{"compound": "LiZn2O3", "space_group": "C2/c", "system": "-1.6% uniaxial strain along [010]", "method": "DFT (r2SCAN)", "lattice parameter a [Å]": 5.223, "cell length b [Å]": 8.698, "length of lattice vector c [Å]": 9.730, "density [g/cm3]": 5.634, "mean nearest-neighbour distance [Å]": 2.027, "distance from lithium to the closest atom in its first coordination shell [Å]": 2.090}
{"compound": "MnBi2F12", "space_group": "I-42d, tetragonal", "method": "PBE+U", "max. atomic spin moment ms [μB]": 4.650}
{"compound": "LaY3O6", "space_group": "P3m1, trigonal", "method": "DFT-PBEsol", "ΔEf [eV per atom]": -3.55}
{"compound": "W2Mo2GeSi7", "space_group": "Pm", "method": "DFT-PBEsol", "DOS within ~0.4 eV of EF [states/eV per atom]": 0.136}
{"compound": "epsilon-FeSi", "space_group": "P213", "system": "at 2 GPa", "method": "DFT-PBE", "lattice parameter a [Å]": 4.451, "density [g/cm3]": 6.324, "mean nearest-neighbour distance [Å]": 2.281, "distance from silicon to the closest atom in its first coordination shell [Å]": 2.281, "maximum distance from Si to its first-shell neighbors [Å]": 2.759, "dilatation ΔV/V [%]": -0.893, "lab value": "FeSi (P213) at ambient pressure: density 6.1 g/cm³ (300 K); FeSi (cubic, P213) at ambient pressure: a = 4.49 Å"}
{"compound": "InNbO4", "space_group": "P2/c", "method": "hybrid DFT (HSE06)", "computed smallest direct gap [eV]": 4.939}
{"compound": "ZrSiO4", "space_group": "I41/amd", "method": "DFT (r2SCAN)", "computed band gap Eg [eV]": 5.24, "lab value": "band gap 7.1 eV (estimate from synchrotron-excited luminescence spectra)"}
{"compound": "LaSi2NbO8", "space_group": "I-4m2, tetragonal", "system": "under biaxial strain of +2.25% in the (001) plane, other dimensions fixed", "method": "PBE0@PBE", "computed band gap Eg [eV]": 4.88}
{"compound": "SnCdO2", "space_group": "P2_1/m, monoclinic", "method": "PBE+D3(BJ)", "computed band gap Eg [eV]": 0.52}
{"compound": "tin monoxide", "space_group": "Pmn2_1, orthorhombic", "system": "under biaxial strain of +1% in the (010) plane, other dimensions fixed", "method": "HSE06@PBE", "computed band gap Eg [eV]": 2.03, "lab value": "unstrained SnO (P4/nmm): band gap 0.7 eV"}
{"compound": "Ga2TeS", "space_group": "R-3m", "system": "+1% biaxial strain in the (10-10) plane", "method": "PET-OMat-S (machine-learned potential)", "cell volume per atom [Å³/atom]": 22.4}
{"compound": "orthorhombic perovskite lanthanum gallate", "method": "CHGNet 0.3.0 (machine-learned potential)", "cell volume per atom [Å³/atom]": 12.2, "lab value": "volume 11.78 Å³/atom (diffraction)"}
{"compound": "Mo5B6", "space_group": "Cmmm, orthorhombic", "method": "DFT-PBEsol", "bulk elastic modulus [GPa]": 328}
{"compound": "MnFePt6", "space_group": "Fm-3m", "method": "SevenNet-l3i5 (machine-learned potential)", "bulk elastic modulus [GPa]": 243}
{"compound": "BaNa2S2", "space_group": "P-3m1, trigonal", "method": "PBE+D3(BJ)", "computed smallest direct gap [eV]": 2.906}
{"compound": "B2NP", "space_group": "P-6m2, hexagonal", "method": "DFT (LDA)", "ΔEf [eV per atom]": 0.07}
{"compound": "NiAl7", "space_group": "C2/m, monoclinic", "system": "(001) in-plane biaxial strain of -1.5%", "method": "DFT-PBE", "remark": "doubtful: the k-mesh, or the interpolation on it, may be too coarse", "DOS within ~0.2 eV of EF [states/eV per atom]": 0.395}
{"compound": "W2MoS3Se3", "system": "2D slab", "method": "DFT-PBEsol", "computed band gap Eg [eV]": 1.61}
{"compound": "VRuSi", "space_group": "F-43m, cubic", "method": "SevenNet-l3i5 (machine-learned potential)", "remark": "without LO-TO splitting", "maximum zone-center phonon frequency (no LO-TO splitting) [cm^-1]": 376}
{"compound": "Zr3TiO8", "space_group": "Amm2, orthorhombic", "method": "DFT (LDA)", "remark": "doubtful", "hole eff. mass (directional harmonic avg.) [m₀]": 1.641}
{"compound": "HfCrO5", "space_group": "Pm, monoclinic", "system": "at the lattice parameters of HfMoO5", "method": "DFT-PBE", "remark": "doubtful", "DOS within ~0.2 eV of EF [states/eV per atom]": 0.255}
{"compound": "tantala", "space_group": "Pbam, orthorhombic", "method": "DFT (r2SCAN)", "density [g/cm3]": 6.059, "mean nearest-neighbour distance [Å]": 1.863, "lattice parameter a [Å]": 5.645, "cell length b [Å]": 12.02, "length of lattice vector c [Å]": 3.570, "shortest Ta–X distance (X any atom) [Å]": 1.818, "lab value": "Ta2O5 (phase not stated): density 8.2 g/cm³ (printed as specific gravity)"}
{"compound": "delafossite PdCoO2", "space_group": "R-3m", "system": "-3% uniaxial strain along [1-100]", "method": "DFT-PBEsol", "cell volume per atom [Å³/atom]": 9.9}
{"compound": "Hf3ZrN4", "space_group": "Cmmm", "system": "+2% biaxial strain in the (001) plane", "method": "DFT-PBE", "cell volume per atom [Å³/atom]": 12.1}